Computed values

Calculations on ordered Ta0.5Nb0.5C [#74] with GGA-PBEsol yield a density ρ of 11.28 g/cc, an average nearest-neighbor distance of 2.217 angstrom, a cell parameter a of 6.284 angstrom, a b of 8.887 angstrom and a c lattice constant of 6.285 angstrom.
With r2SCAN+D3(BJ), we obtain for ReNbS2Se2 [#187] a density ρ of 6.973 g/cc, an average nearest-neighbor distance of 2.489 angstrom, a cell parameter a of 3.349 angstrom, a c lattice constant of 12.28 angstrom and an average Nb-site bond length (6 nearest neighbors) of 2.573 angstrom.
With GGA-PBE, we obtain for rubidium [#229] a density ρ of 1.558 g/cc, an average nearest-neighbor distance of 4.909 angstrom, a cell parameter a of 5.668 angstrom and an average Rb-site bond length (8 nearest neighbors) of 4.909 angstrom. Experiment gives it a density of 1.53 g/cm³ (bc cubic, 293 K) and a = 5.585 Å.
With GGA-PBEsol, we obtain for full-Heusler AlRu2Ta a density ρ of 11.88 g/cc, an average nearest-neighbor distance of 2.651 angstrom, a cell parameter a of 6.121 angstrom and an average Ta-site bond length (8 nearest neighbors) of 2.651 angstrom. Measurements on it find a = 6.13 Å (powder X-ray diffraction).
With GGA-PBEsol, we obtain for RuS2 [P42/mnm] a density ρ of 5.416 g/cc, an average nearest-neighbor distance of 2.301 angstrom, a cell parameter a of 5.280 angstrom, a c lattice constant of 3.633 angstrom and an average S-site bond length (3 nearest neighbors) of 2.309 angstrom. Measurements on RuS2 (laurite, pyrite type, Pa-3) find a density of 6 g/cm³.
Calculations on strontium gallium tantalate [#127] with GGA-PBEsol yield a density ρ of 7.098 g/cc, an average nearest-neighbor distance of 2.085 angstrom, a cell parameter a of 5.510 angstrom and a c lattice constant of 8.043 angstrom.
Calculations on P2OTe2 [P4/nmm] with GGA-PBE yield a density ρ of 5.254 g/cc, an average nearest-neighbor distance of 2.401 angstrom, a cell parameter a of 3.758 angstrom, a c lattice constant of 14.91 angstrom and a first-shell ⟨d⟩ at the P site of 2.440 angstrom.
Calculations on Ta2Pt2S5Se3 [Pm] with PBE+D3(BJ) yield a density ρ of 7.762 g/cc, an average nearest-neighbor distance of 2.449 angstrom, a cell parameter a of 6.021 angstrom, a b of 3.463 angstrom, a c lattice constant of 12.00 angstrom and a β (conventional cell) of 100.6 °.
Calculations on Cs2Cd2I3Br3 [R-3m] with GGA-PBEsol yield a density ρ of 4.984 g/cc, an average nearest-neighbor distance of 3.070 angstrom, a cell parameter a of 8.070 angstrom, a c lattice constant of 19.69 angstrom and an average I-site bond length (2 nearest neighbors) of 2.938 angstrom.
With PBE+D3(BJ), we obtain for Ta4WS8 [P-3m1] a density ρ of 8.661 g/cc, an average nearest-neighbor distance of 2.461 angstrom, a cell parameter a of 3.276 angstrom, a c lattice constant of 24.01 angstrom and an average W-site bond length (6 nearest neighbors) of 2.474 angstrom.
Calculations on Al2PN [#115] with GGA-PBE yield a density ρ of 2.725 g/cc, an average nearest-neighbor distance of 2.074 angstrom, a cell parameter a of 3.501 angstrom, a c lattice constant of 4.918 angstrom and an average Al-site bond length (4 nearest neighbors) of 2.150 angstrom.
Calculations on Au5HI4 [#139] with PBE+D3(BJ) yield a density ρ of 8.130 g/cc, an average nearest-neighbor distance of 2.301 angstrom and a cell parameter a of 11.90 angstrom.
Calculations on wurtzite mercury selenide with GGA-PBEsol yield a density ρ of 7.990 g/cc, an average nearest-neighbor distance of 2.660 angstrom, a cell parameter a of 4.346 angstrom, a c lattice constant of 7.105 angstrom and an average Se-site bond length (4 nearest neighbors) of 2.662 angstrom. Experiment gives HgSe (sphalerite, F-43m) a density of 8.25 g/cm³.
With GGA-PBEsol, we obtain for ordered Ta0.25Nb0.75C [#47] a density ρ of 9.583 g/cc, an average nearest-neighbor distance of 2.216 angstrom, a cell parameter a of 3.146 angstrom, a b of 4.446 angstrom, a c lattice constant of 6.290 angstrom and an average C-site bond length (6 nearest neighbors) of 2.224 angstrom.
With GGA-PBE, we obtain for ordered Cd0.5Hg0.5Te [#156] a density ρ of 6.490 g/cc, an average nearest-neighbor distance of 2.865 angstrom, a cell parameter a of 4.679 angstrom, a c lattice constant of 7.670 angstrom and an average Hg-site bond length (4 nearest neighbors) of 2.875 angstrom.
Calculations on BiTaAs2O10 [#6] with GGA-PBE yield a density ρ of 6.146 g/cc, an average nearest-neighbor distance of 1.817 angstrom, a cell parameter a of 3.829 angstrom, a b of 3.798 angstrom, a c lattice constant of 13.02 angstrom and a β (conventional cell) of 93.49 °.
Calculations on TiTaN2 [P3m1] with GGA-PBEsol yield a density ρ of 8.646 g/cc, an average nearest-neighbor distance of 1.964 angstrom, a cell parameter a of 3.160 angstrom, a c lattice constant of 5.703 angstrom and an average Ta-site bond length (4 nearest neighbors) of 2.072 angstrom.
With GGA-PBEsol, we obtain for WRb2Cl3I3 [#160] a density ρ of 4.560 g/cc, an average nearest-neighbor distance of 2.761 angstrom, a cell parameter a of 7.696 angstrom, a c lattice constant of 17.93 angstrom and an average W-site bond length (3 nearest neighbors) of 2.365 angstrom.
Calculations on selenium [#12] with PBE+D3(BJ) yield a density ρ of 5.974 g/cc, an average nearest-neighbor distance of 2.665 angstrom, a cell parameter a of 6.724 angstrom, a b of 3.789 angstrom, a c lattice constant of 5.170 angstrom and a β (conventional cell) of 91.23 °. Measurements on Se (α, blue, hexagonal, P3121) find a density of 4.79 g/cm³ (293 K).
With GGA-PBE, we obtain for Mg6SiO8 [#186] a density ρ of 2.253 g/cc, an average nearest-neighbor distance of 1.837 angstrom, a cell parameter a of 6.875 angstrom, a c lattice constant of 10.87 angstrom and an average Mg-site bond length (2 nearest neighbors) of 1.976 angstrom.
With PBE+D3(BJ), we obtain for NbMoS4 [#187] a density ρ of 4.896 g/cc, an average nearest-neighbor distance of 2.432 angstrom, a cell parameter a of 3.223 angstrom, a c lattice constant of 11.96 angstrom and an average Nb-site bond length (6 nearest neighbors) of 2.449 angstrom.
With GGA-PBEsol, we obtain for Sr2NiMoO6 [Fm-3m] (-2% biaxial strain in the (001) plane) a density ρ of 6.067 g/cc, an average nearest-neighbor distance of 2.066 angstrom, a shortest Sr nearest-neighbour distance of 2.708 angstrom, a maximum first-shell Sr–neighbour separation r_max of 2.760 angstrom and a relative change in the (001) interplanar spacing of 1.766 %.
Calculations on Cu3InS3 [#148] with GGA-PBEsol yield a density ρ of 5.588 g/cc, an average nearest-neighbor distance of 2.367 angstrom, a cell parameter a of 6.516 angstrom, a c lattice constant of 19.48 angstrom and an average In-site bond length (6 nearest neighbors) of 2.685 angstrom.
With GGA-PBEsol, we obtain for Li2AuGe [F-43m] (+1.6% uniaxial strain along [001]) a density ρ of 8.094 g/cc, an average nearest-neighbor distance of 2.663 angstrom, a shortest Au nearest-neighbour distance of 2.663 angstrom, a maximum first-shell Au–neighbour separation r_max of 2.663 angstrom and an average transverse strain of -0.666 %.